Simulation summary

When MnPbF6 [R-3, No. 148] is calculated with r2SCAN+U, the volume is 14.6 Å^3/atom.
When KNiTl(CN)2 [P4/mmm] is calculated with DFT-r2SCAN, the volume is 18.3 Å^3/atom.
When VO [Amm2, No. 38] is calculated with r2SCAN+U, the volume is 10.0 Å^3/atom. When VO (Fm-3m) is measured, the volume is 8.57 Å³/atom (diffraction).
We ran DFT-r2SCAN on Lu6VSb2 [Cmcm] and found that its volume is 25.5 Å^3/atom.
When TaInI6 [R-3, No. 148] is calculated with DFT-r2SCAN, the volume is 42.0 Å^3/atom.
When Ni6V3C2 [I4/mmm, No. 139] is calculated with DFT-r2SCAN, the volume is 10.3 Å^3/atom.
We ran DFT-r2SCAN on MnLiO2 [I41/a, No. 88] and found that its volume is 9.1 Å^3/atom. When MnLiO2 (Pmmn) is measured, the volume is 9.23 Å³/atom (diffraction).
We ran DFT-r2SCAN on Au7KRb2 [P3m1, No. 156] and found that its volume is 26.6 Å^3/atom.
We ran DFT-r2SCAN on Gd2Al [Pnma] and found that its volume is 27.0 Å^3/atom.
When SiH4 [I-43m, No. 217] is calculated with DFT-PBE, the volume is 19.0 Å^3/atom.
We ran r2SCAN+U on CrInO2 [R-3m, No. 166] and found that its volume is 12.6 Å^3/atom.
We ran DFT-r2SCAN on Zn11Cu6La2 [R-3m, No. 166] and found that its volume is 15.4 Å^3/atom.